Calculated properties

LDA gives NiCo5Pd2 (P3m1) a magnetic moment per atom of 1.11 Bohr magnetons per atom.

GGA-PBE predicts that Nb5CrRu10C4 (P4/m, No. 83) has a magnetic moment per atom of 0.14 Bohr magnetons per atom.

optB86b-vdW gives Co4AgCu3 (I4/mmm, No. 139) (+1.6% uniaxial strain parallel to [001]) a magnetic moment per atom of 0.86 Bohr magnetons per atom.

rSCAN gives Fe4N (Pm-3m, No. 221) (+1% strain along [001], no Poisson relaxation) a magnetic moment per atom of 2.17 Bohr magnetons per atom. Measurements on unstrained Fe4N (Pm-3m) find a saturation moment per atom of 1.8 μB (approximate, magnetometer).

GGA-PBEsol predicts that Pb2SbVO6 (Amm2, No. 38) (+2% uniaxial strain parallel to [010]) has a magnetic moment per atom of 0.14 Bohr magnetons per atom.

TPSS gives B20 MnSi a magnetic moment per atom of 0.49 Bohr magnetons per atom. When it is measured, the saturation moment per atom is 0.2 μB (cubic B20, single crystal, SQUID magnetometry).

GGA-PBEsol gives MgMnF4 (Cmmm, No. 65) (using the MgCoF4 cell parameters) a magnetic moment per atom of 0.83 Bohr magnetons per atom.

r²SCAN predicts that Cu3Au-type Ni3Pt has a magnetic moment per atom of 0.71 Bohr magnetons per atom. Experimentally, Ni3Pt (Pm-3m) has a saturation moment per atom of 0.38 μB (Cu3Au type (L1_2), ordered, annealed, ordered; extrapolated to 0 K).

revPBE predicts that Mn2PCl (P3m1, No. 156) (spins antiparallel between neighbouring (0001) planes) has a magnetic moment per atom of 0.46 Bohr magnetons per atom.

GGA-PBEsol gives a nanosheet of SbVSe4 (using the SbNbSe4 cell parameters) a magnetic moment per atom of 0.11 Bohr magnetons per atom.

LDA (VWN) predicts that B2 CoFe (Pm-3m, No. 221) has a magnetic moment per atom of 2.19 Bohr magnetons per atom. When it is measured, the saturation moment per atom is 2.35 μB (CsCl type (B2), atomically ordered).

GGA-PBEsol predicts that Fe3Co2 (Fmmm) (+0.75% biaxial strain in the (001) plane) has a magnetic moment per atom of 2.14 Bohr magnetons per atom.